Calculations on the (100) surface of PtSbP [P213] with r²SCAN yield an E_vac − E_VBM of 5.05 eV.

With r²SCAN+rVV10, we obtain for Pt₃Rh₄Se₁₃ [P3, no. 143] a ρ of 8.43 g/cc, a cohesive energy (E_coh) of 4.25 eV/atom and a N(EF) of 0.393 per eV per atom.

Calculations on AgTe [Pmmn, no. 59] with rev-vdW-DF2 yield a net magnetization of 0.00 μ_B/atom.

With r²SCAN+rVV10, we obtain for Lu₃Zr₂Bi₃ [P6₃/mcm, no. 193] a modulus of rigidity of 41 GPa and a Young's modulus (Y) of 105 GPa.

With r²SCAN+rVV10, we obtain for InGaS₂ [C2/c, no. 15] a net magnetization of 0.00 μ_B/atom.

Calculations on TiV₄MnRu₂(102) [P4/mmm, no. 123] with r²SCAN yield a work function of 3.78 eV.

Calculations on Ba₃LaBC₂₅F₅ [P1, no. 1] with r²SCAN yield an elongation of the equilibrium crystal habit of 1.07, a Wulff shape flatness of 8.02, a percentage of total facet area from the dominant form in the equilibrium morphology of 72 %, a ⟨γ⟩_Wulff of 0.62 J/m^2 and an equilibrium morphology sphericity of 0.49.

With r²SCAN+rVV10, we obtain for K4Na4Tl3InAl4F24 [P-42m] a heat of formation of -3.25 eV/atom.

Calculations on LiCuMgSe₂(011̄2) [P3m1, no. 156] with r²SCAN yield a surface energy γ of 0.41 J/m^2.

Calculations on (H₃O)₂SnCl₆·8H₂O [P2₁/c, no. 14] with r²SCAN+rVV10 yield a heat of formation of -1.09 eV/atom.

As measured, NiWO4 (P2/c) has a volume of 10.65 Å³/atom (diffraction). With r²SCAN+U, we obtain for NiWO₄ [P2/c, no. 13] an atomic volume of 10.7 Å3/atom.

With r²SCAN, we obtain for SnGe2Si [P-4m2] a net magnetization of 0.00 μ_B/atom.

Calculations on KTi₁₈Ga₆C₉O₆ [P3̄1m, no. 162] with r²SCAN yield a net magnetization of 0.00 μ_B/atom.

When Sr2NiWO6 (I4/m) is measured, the ordered moment is 1.9 μB (tetragonal B-site ordered double perovskite, for Ni, 1.5 K, neutron powder diffraction). With r²SCAN, we obtain for Sr₂NiWO₆ [I4/m, no. 87] a maximum atomic magnetic moment μ_max of 1.66 Bohr magnetons, a volume magnetization μ0M of 0.00 T and an energy advantage of parallel spin alignment over the best alternative arrangement of -24 meV per magnetic atom.

Calculations on Ni8Zn3GeSi12 [I-4m2] with r²SCAN yield an atomic volume of 13.3 Å3/atom.

With G0W0 with spin-orbit coupling, we obtain for HfGeO₄ [I4₁/amd, no. 141] a calculated electronic band gap of 6.95 eV.

Calculations on MgZrRh₂ [Fm3̄m, no. 225] with r²SCAN yield a ρ of 8.27 g/cc, an E_hull (compound itself excluded from the hull) of -61 meV atom⁻¹, a cohesive energy (E_coh) of 5.42 eV/atom and a N(EF) of 0.23 per eV per atom.

With HSE, we obtain for LuHfTaO₆ [P2₁2₁2₁, no. 19] (remark: without LO-TO splitting) a maximum zone-center phonon frequency (no LO-TO splitting) of 857 1/cm.

With the study of doping limits (r²SCAN, against HSE06's band edges), we obtain for Mg₇Cd₃O₁₀ [P4/mmm, no. 123] an E_CBM − E_pin for n-type doping of -0.43 eV.

In the lab, SiC (alpha, wurtzite, P63mc) shows an electron mass of 0.6 m_e (300 K). Calculations on SiC [Pbam] with r²SCAN, without spin-orbit coupling, over all directions yield an electron effective mass m* of 0.49 m_0.

With HSE, we obtain for Mg₃BN₃ [P6₃/mmc, no. 194] a calculated electronic band gap of 2.56 eV.

With r²SCAN+rVV10, we obtain for Sr₇Pb₂Ta₂N₆ [C2/c, no. 15] a ρ of 5.68 g/cc, an E_hull (compound itself excluded from the hull) of 135 meV atom⁻¹, a cohesive energy (E_coh) of 4.89 eV/atom and a N(EF) of 0.08 per eV per atom.

With r²SCAN, we obtain for NbMnCo₂(110) [Imm2, no. 44] a work function of 4.32 eV.

With r²SCAN, we obtain for Mo₂CoAs₃ [Pnma, no. 62] a net magnetization of 0.00 μ_B/atom.